{"compound": "TiNiO3", "space_group": "Pnma, orthorhombic", "experiment": "TiNiO3 (R-3): highest zone-centre phonon = 705 cm⁻¹ (powder, Raman spectroscopy)", "method": "rigid-ion Morse (force field)", "remark": "without LO-TO splitting", "highest zone-center phonon frequency [cm⁻¹]": 826}
{"compound": "PtIrPd6", "space_group": "P4/mmm, tetragonal", "method": "HSE", "remark": "doubtful: it includes the strain energy of another functional's geometry", "formation energy [eV per atom]": 0.05}
{"compound": "CdPb3Se4", "space_group": "P4/mmm, tetragonal", "system": "under uniaxial strain of -3% in the [110] direction", "method": "r²SCAN", "volume [Å³ per atom]": 27.4}
{"compound": "Ti4CdSiC2", "space_group": "P-6m2", "system": "on the lattice of Ti4InSiC2", "method": "LDA", "density of states within about 0.2 eV of the Fermi level [states/eV per atom]": 0.456}
{"compound": "Co7Zr", "space_group": "P-6m2, hexagonal", "method": "GGA-PBEsol", "density [g/cm³]": 9.111, "mean distance to the nearest neighbour [Å]": 2.444, "lattice constant a [Å]": 5.103, "lattice constant c [Å]": 4.070, "mean distance from the Zr site to its 12 nearest neighbours [Å]": 2.568}
{"compound": "TaMoSi2C4", "space_group": "P3m1", "system": "P3m1 order with 40% unlike pairs", "method": "r²SCAN", "volume [Å³ per atom]": 12.0}
{"compound": "CsRbReO4", "space_group": "I-4", "method": "r²SCAN", "net magnetic moment [μB per atom]": 0.14}
{"compound": "NiMo2", "space_group": "I4/mcm, tetragonal", "system": "under biaxial strain of -0.8% in the (001) plane", "method": "GGA-PBEsol", "density of states within about 0.2 eV of the Fermi level [states/eV per atom]": 1.042, "energy relative to the unstrained cell [meV/atom]": 2.470, "mean in-plane stress, positive in tension [GPa]": -3.470}
{"compound": "GaAl2ZnLa", "space_group": "I4mm, tetragonal", "method": "PET-OMAD-S (machine-learned potential)", "shear modulus (Hill average) [GPa]": 37.70, "Young's modulus (Hill average) [GPa]": 96.32, "elastic constant C11 [GPa]": 112.0, "elastic constant C12 [GPa]": 54.68, "elastic constant C13 [GPa]": 49.07, "elastic constant C33 [GPa]": 119.5}
{"compound": "HfGeO4", "space_group": "Cmmm, orthorhombic", "method": "r2SCANh", "onset of strong absorption (10 per μm) [eV]": 6.467, "reflectance at 589 nm [%]": 11.26, "refractive index at 589 nm": 2.010, "extinction coefficient at 589 nm": 0.000, "refractive index at 193 nm": 2.525, "extinction coefficient at 193 nm": 0.142}
{"compound": "C4H4O2", "space_group": "P21, monoclinic", "system": "under biaxial strain of +2% in the (001) plane", "experiment": "unstrained C4H4O2 (P21): volume = 10.63 Å³/atom (190 K, diffraction)", "method": "r2SCAN+D3(BJ)", "volume [Å³ per atom]": 10.0}
{"compound": "Co3Pd4Ni", "space_group": "Pmm2", "system": "+1% uniaxial strain along [010]", "method": "HSE", "net magnetic moment [μB per atom]": 1.08}